Computed values

Formula & Space group & Functional & Remark & Computed bandgap energy [eV] & experimental value \\
\hline
rhombohedral MgAl$_2$S$_4$ & No. 166 & HSE06+D3 & - & 2.94 & MgAl2S4 (Pnma): band gap 4.33 eV (single crystal, 13 K, optical absorption) \\
monoclinic KTbGeS$_4$ & No. 4 & hybrid DFT (HSE06) & 4f levels left out & 3.49 & - \\
monoclinic Na$_3$BiMg$_2$O$_6$ & No. 12 & DFT (r2SCAN) & - & 2.62 & - \\
Y2ZnS4 & Fd-3m & r²SCANh & - & 1.69 & - \\
RbNa3Hg & P21/m & r²SCAN+rVV10 & - & 0.00 & - \\
LaMgSi & Pnma & DFT (r2SCAN) & - & 0.00 & - \\
chalcopyrite AgGaTe$_2$ & - & an optimally tuned hybrid with spin-orbit coupling & - & 1.20 & band gap 1.15 eV \\
monoclinic MnAl$_{31}$Bi$_{16}$P$_{16}$ & No. 5 & hybrid DFT (HSE06) & - & 0.35 & - \\
MoSeS & P-3m1 & HSE06+D3 & - & 1.01 & MoSeS (P3m1): optical gap 1.68 eV (film, 1 layer, photoluminescence) \\
monoclinic Mg$_2$InPN$_4$ & No. 7 & hybrid DFT (HSE06) & - & 3.55 & - \\
monoclinic Ba$_2$GeSe$_4$ & No. 11 & hybrid DFT (HSE06) & - & 2.35 & - \\
Tl2Ge2Se5 & C2/c & r²SCAN+rVV10 & - & 1.69 & Tl2Ge2Se5 (monoclinic): band gap 2.0 eV \\
tetragonal PtCrSbO$_6$ & No. 102 & hybrid DFT (HSE06) & - & 2.97 & - \\
rhombohedral Li$_3$AlH$_6$ & No. 148 & hybrid DFT (HSE06) & - & 4.67 & - \\
monoclinic Cu$_2$MgSiSeS$_3$ & No. 8 & hybrid DFT (HSE06) & - & 2.69 & - \\
Ag2HgSnTe2Se2 & C2 & HSE06+D3 & - & 0.52 & - \\
orthorhombic RbCuSe$_4$ & No. 19 & hybrid DFT (HSE06) & - & 1.91 & - \\
Lu12Y11AgO24(O2)12 & Cm & hybrid DFT (HSE06) & - & 1.46 & - \\
zinc-blende CdSe & - & an optimally tuned hybrid with spin-orbit coupling & - & 1.81 & band gap 1.7 eV (sphalerite, 300 K, direct) \\
WIn3Al8Sb12 & P1 & hybrid DFT (HSE06) & - & 0.55 & - \\
monoclinic Ti$_2$WO$_6$ & No. 14 & r²SCAN+U & - & 0.32 & - \\
tetragonal AgZn$_2$GaS$_4$ & No. 121 & r²SCANh & - & 2.71 & - \\
rhombohedral CaGeBr$_4$ & No. 166 & HSE06+D3 & - & 2.97 & - \\
tetragonal ScTaGe & No. 129 & DFT (PBEsol) & - & 0.00 & - \\
cubic CoGaSn & No. 216 & DFT (r2SCAN) & - & 0.00 & - \\
monoclinic LiSb$_3$O$_8$ & No. 14 & DD-RSH-CAM with spin-orbit coupling & - & 4.53 & - \\
triclinic Pb$_{16}$PtZr$_{12}$Ti$_3$O$_{48}$ & No. 1 & hybrid DFT (HSE06) & - & 3.80 & - \\
orthorhombic Ba$_2$ZnSb$_2$ & No. 72 & hybrid DFT (HSE06) & - & 0.80 & - \\
monoclinic LiAsO$_3$ & No. 15 & hybrid DFT (HSE06) & - & 5.29 & - \\
triclinic Bi$_8$GaIr$_7$O$_{32}$ & No. 1 & r²SCANh & - & 0.00 & - \\
Ca3Zn3Te2O12 & Ia-3d & hybrid DFT (HSE06) & - & 4.30 & - \\
Hf3Cu3N & Fd-3m & hybrid DFT (HSE06) & - & 0.00 & - \\